| formula | symmetry | case | theory | remark | result | expt. |
|---|---|---|---|---|---|---|
| K1 La1 O6 Ti2 | P4/mmm | - | LDA | - | CBM effective mass 0.58 mₑ | - |
| CrB-type SrSi | Cmcm | +2.4% biaxial strain in the (100) plane, other dimensions held | PET-OMAD-S (machine-learned potential) | - | energy difference ΔE with respect to the unstrained lattice 9.356 meV/atom; average of the two in-plane principal stresses (tension taken as positive) 2.149 GPa | - |
| nickeline (NiAs) | P63/mmc | at 10 GPa | PBE | - | atomic volume 13.6 Å³ per atom | NiAs (P63/mmc) at ambient pressure: volume 14.07 Å³/atom (diffraction) |
| B2 MnZn | Pm-3m | - | vdW-DF-cx | - | maximum local spin moment 3.304 μB | Mn0.50Zn0.50 (alloy, β1, CsCl type, Pm-3m): ordered moment 3.4 μB (for Mn, canted, total Mn moment, neutron diffraction) |
| Cl1 H3 O1 | - | sheet | HSE06 | - | calculated minimum direct energy gap 7.325 eV | - |
| Co2 Ru1 Si1 | Fm-3m | - | PBEsol | - | mean magnitude of the group velocity on the Fermi surface 2.294 10⁵ m/s; spin polarization ratio near the Fermi energy -56.32 %; maximum local spin moment 1.436 μB | - |
| Ni1 Pd1 | P-6m2 | - | PBEsol | - | DOS within ~0.2 eV of E_F 1.940 states/eV per atom; mean magnitude of the group velocity on the Fermi surface 2.180 10⁵ m/s; spin polarization ratio near the Fermi energy -81.78 %; maximum local spin moment 0.852 μB | - |
| CuPt7 | Fm-3m | +1% uniaxial strain along [110], other dimensions held | PET-OMAD-S (machine-learned potential) | - | energy difference ΔE with respect to the unstrained lattice 1.606 meV/atom; uniaxial stress (tension positive) 3.424 GPa | - |
| ordered MgGe0.5Si0.5O3 | R3 | - | MACE-MPA-0 (machine-learned potential) | - | single-crystal elastic constant C44 85.18 GPa; isotropic Poisson ratio (VRH) 0.250; polycrystalline longitudinal sound velocity 8.613 km/s; v_t (polycrystal) 4.975 km/s; θ_D from the mean sound velocity 775.0 K | - |
| Pt1 S5 Se1 Sn2 | P3m1 | - | PET-OMat-S+D3(BJ) (machine-learned potential) | without LO-TO splitting | highest optical phonon frequency at Γ 343 1/cm | - |
| CuO | P63mc | - | SevenNet-l3i5 (machine-learned potential) | - | bulk modulus B 125 GPa | - |
| ordered MgSn0.5Si0.5O3 | Cc | - | MACE-MPA-0 (machine-learned potential) | without LO-TO splitting | highest optical phonon frequency at Γ 926 1/cm | - |
| ordered Cd0.5Zn0.5Se0.5Te0.5 | Pmm2 | -2.4% biaxial strain parallel to (100) | BLYP+D3 | - | calculated energy gap 0.73 eV | - |
| Ba2ZrTiO6 | Pmm2 | on the lattice of Pb2ZrTiO6 | PBE | doubtful | average of the 4 shortest interatomic distances from the Ba site 2.787 Å | - |
| cassiterite (SnO2) | - | at 8 GPa | MACE-MPA-0+D3(BJ) (machine-learned potential) | - | atomic volume 11.9 Å³ per atom | SnO2 (P42/mnm) at ambient pressure: volume 11.92 Å³/atom (diffraction) |
| Al2 O5 Zr1 | Cmcm | +2% biaxial strain parallel to (001) | LAK | - | hole conductivity effective mass (directional harmonic mean) 1.148 mₑ | - |
| Mo1 S6 Ti1 Zr1 | - | sheet | PBE | - | magnetization M 0.18 μB/atom | - |
| ordered Ge0.5Sn0.5S0.5Se0.5 | R3m | - | HSEsol | - | calculated minimum direct energy gap 0.310 eV | - |
| Ga1 In2 Se3 | - | sheet | HSE06@PBE | - | electron affinity χ 3.83 eV | - |
| ordered Mg0.5Zn0.5O | R-3m | uniaxial ε_[0001] = -3%, ε_⊥ = 0 | GW (G0W0 from PBEsol) | - | calculated minimum direct energy gap 5.260 eV | Mg0.5Zn0.5O (alloy, P63mc): band gap 4.5 eV (film) |
| In2GaAlAs4 | Pmm2 | -1.6% biaxial strain in the (100) plane | PBEsol | doubtful: the gap is so narrow that the bands may be inverted | hole conductivity effective mass (directional harmonic mean) 0.061 mₑ | - |
| Pt2 Sb1 | P4/nmm | - | TPSS | doubtful: it includes the strain energy of another functional's geometry | formation energy per atom -0.19 eV per atom | - |
| Ge3 Pb1 | P-6m2 | - | PET-OMat-S (machine-learned potential) | - | atomic volume 28.5 Å³ per atom | - |
| Br2 Cs1 F1 Pb1 | P4/mmm | uniaxial ε_[110] = -2.25%, ε_⊥ = 0 | MACE-MPA-0+D3(BJ) (machine-learned potential) | - | energy difference ΔE with respect to the unstrained lattice 1.877 meV/atom; uniaxial stress (tension positive) -0.765 GPa | - |